Calculated properties

Formula  Symmetry  System  lab value  Theory  Remark  Result
GaIn2P3  Cmc21  -  -  LDA  -  effective mass of electrons 0.05 m0
AlCuAg  P3m1  -  -  EAM (force field)  -  Voigt–Reuss–Hill shear modulus 37.22 GPa; Young's modulus (Voigt–Reuss–Hill average) 101.2 GPa; stiffness matrix element C11 180.6 GPa; stiffness matrix element C12 95.32 GPa; stiffness matrix element C13 84.27 GPa; stiffness matrix element C33 192.5 GPa
AgCrF3  I4/mcm  no spin  -  PBE  -  average DOS within approximately ±0.2 eV of the Fermi level 1.483 states/eV per atom
SnHg2NiLi4  R3m  -  -  WC  -  average DOS within approximately ±0.2 eV of the Fermi level 0.338 states/eV per atom
Zn2BaCTe  P3m1  -  -  PBE  without LO-TO splitting  ω_max(Γ) 500 cm^-1
Ga2AsP  Cm  -  GaP0.5As0.5 (alloy, F-43m): band gap = 2.05 eV  HSE06@PBE  -  calculated E_gap 1.76 eV
Hg4STe3  P-4m2  -  -  PBE  -  formation energy per atom -0.13 eV/atom
ZrHfSi2O8  I-4m2  -  -  PBE  -  formation energy per atom -3.12 eV/atom
AlIn2PAs2  Imm2  +4.5% shear strain between [010] and [001]  -  rev-vdW-DF2  -  strain-induced change in total energy 6.729 meV/atom; shearing stress 1.820 GPa
rock-salt TiN  Fm-3m  -  -  r2SCAN  without LO-TO splitting  ω_max(Γ) 523 cm^-1
zirconium mononitride  F-43m  -  ZrN (Fm-3m): volume = 11.99 Å³/atom (diffraction)  PBEsol  -  V/N 14.9 A^3/atom
NiAs-type BiRh  -  -  volume = 20.55 Å³/atom (diffraction)  PBE  -  V/N 21.6 A^3/atom